* Zn3MoN4 [I-42m]: r²SCAN+rVV10 volume 12 A^3/atom [experiment: Zn3MoN4 (Pmn21): volume = 12.33 Å³/atom (295 K, diffraction)]
* Na2SnO3 [C2/c]: G0W0 with the Bethe-Salpeter equation (from r²SCAN) calculated optical bandgap at the G0W0/BSE level 4.86 eV, lowest zero-momentum exciton energy E_X (G0W0/BSE) 4.92 eV, calculated E_b of the optical-gap exciton 0.51 eV [experiment: band gap = 4.2 eV (powder, diffuse reflectance at room temperature)]
* SnAs2 [P-3m1]: r2SCAN magnetic moment per atom 0.0 μ_B/atom
* RbMnF4 [Pbam], transition: Curie: r²SCAN+U fit to orders Weiss temperature θ from a fit to spin-configuration energies 129 K, magnon bandwidth from energy mapping 33 meV, D_sw (energy-mapping method) 14 meV Å² [experiment: RbMnF4 (P21/c): Curie-Weiss temperature = -14 K (powder, magnetic susceptibility)]
* TiTa3Nb3Mo [Pmm2]: r²SCAN+rVV10 magnetic moment per atom 0.0 μ_B/atom
* Cs2PbMgBr6 [Fm-3m]: r²SCAN+rVV10 magnetic moment per atom 0.0 μ_B/atom
* mu-Ta7Co6: r2SCAN volume 14 A^3/atom
* Fe5O4(PO4)2 [P-1]: r²SCAN+U calculated bandgap energy 1.5 eV
* YScCu2Zn [P4_2/mnm]: r2SCAN density 5.89 g cm⁻³, ΔE vs. competing phases 76 meV/atom, atomization energy per atom 3.72 eV atom⁻¹, DOS at E_F 0.91 per eV per atom
* BaTiS3 [P63mc]: HSE06 calculated bandgap energy 0.7 eV [experiment: BaTiS3 (quasi-1D hexagonal, P63cm): band gap = 0.35 eV (polarised infrared transmission)]
* K2Pt3S4 [Fddd]: PBEsol formation enthalpy -0.7 eV atom⁻¹
* Ni2Ta6C3S6 [P-3m1], compare: mixture: LDA volume in the local-density approximation 13.96 A^3/atom, formation energy in the local density approximation -0.940 eV atom⁻¹